Calculated properties

Mg₁₄SnSb (space group Amm2, No. 38), ε_biax = +2.4% in the (001) plane; LAK; theoretical band gap 0.0 eV
In₂SeS (space group P6̄m2, No. 187), ε_biax = -1.5% in the (0001) plane; PBE0@PBE; theoretical band gap 2.1 eV
Pb₃SnTi₂O₉ (space group Cm, No. 8), ε_[010] = +0.5%, uniaxial; PBE0 (remark: doubtful: the cell may not be fully relaxed); theoretical band gap 4.3 eV
AgZnH₂ (space group P4/mmm, No. 123); DFT (LDA); theoretical band gap 0.0 eV
ScAlIn₂N₄ (space group P2/m, No. 10), ε_biax = +2% in the (001) plane; hybrid DFT (HSE06); theoretical band gap 1.6 eV
α-Al2O3 (space group R-3c); HSE06@PBE; theoretical band gap 8.0 eV; vs measured: band gap = 8.8 eV (α, 300 K)
β-tin(IV) nitride; LAK; theoretical band gap 0.6 eV; vs measured: Sn3N4 (Fd-3m): band gap = 1.6 eV (powder, soft X-ray absorption and emission spectroscopy)
stannic oxide (space group P3₂21, No. 154); WC; theoretical band gap 1.8 eV; vs measured: SnO2 (rutile, P42/mnm): band gap = 3.5 eV
Zr₆NiTe₂ (space group P6̄2m, No. 189); LAK; theoretical band gap 0.0 eV
CdZnSSe (space group P3m1); HSEsol; theoretical band gap 1.6 eV; vs measured: Cd0.5Zn0.5S0.5Se0.5 (wurtzite, P63mc): band gap = 2.43 eV (film, 300 K, optical transmission)
PtNi3Al4 (space group R3), on the lattice of PtNi3Si4; DFT-PBE; theoretical band gap 0.0 eV
ScTlS₂ (space group P6₃/mmc, No. 194); TPSS; theoretical band gap 1.0 eV; vs measured: band gap = 1.51 eV (optical)
Ca₃SSe₂ (space group P6̄m2, No. 187), P6̄m2 ordering, 38% unlike pairs; DFT-PBE; theoretical band gap 2.2 eV
Hg5S2Se2Te (space group R3m); DFT-PBE; theoretical band gap 0.0 eV
alpha-tellurium dioxide, ε_biax = -1.6% in the (001) plane; DFT-PBEsol; theoretical band gap 2.8 eV; vs measured: unstrained TeO2 (α, P41212): optical gap = 3.75 eV
Pb₃ZrTi₂O₉ (space group Pmm2, No. 25), ε_biax = +1% in the (001) plane; hybrid DFT (HSE06); theoretical band gap 3.4 eV
wurtzite SnC (space group P63mc); HSE06@PBE; theoretical band gap 1.7 eV
stannite-type Cu₂HgSnS₄; DFT (r2SCAN); theoretical band gap 0.0 eV; vs measured: band gap = 0.83 eV (powder, UV/Vis/NIR diffuse reflectance)
MgAu₂P (space group Pnma, No. 62), at the lattice parameters of MgNi₂P; revPBE; theoretical band gap 0.0 eV
beta-silicon nitride (space group P6₃/m, No. 176), ε_biax = +2% in the (0001) plane; DFT (r2SCAN); theoretical band gap 4.8 eV; vs measured: unstrained Si3N4 (amorphous): band gap = 5.0 eV (approximate value)
Sr2InSbO6 (space group P4/mmm); DFT-PBEsol; theoretical band gap 0.0 eV; vs measured: Sr2InSbO6 (P21/c): optical gap = 4.0 eV (roughly, leaving aside a weak absorption at lower energies, at room temperature, by diffuse reflectance, on a powder)
TlGaS2, sheet, +2% biaxial strain in its plane; HSE06@PBE; theoretical band gap 1.9 eV
HfTi₇Si₈ (space group Pm, No. 6), ε = +1% along [010], all other strain components zero; DFT (r2SCAN); theoretical band gap 0.0 eV
TiGeSiO₆ (space group P2, No. 3), ε_[001] = -3.6%, uniaxial; PBE0; theoretical band gap 6.8 eV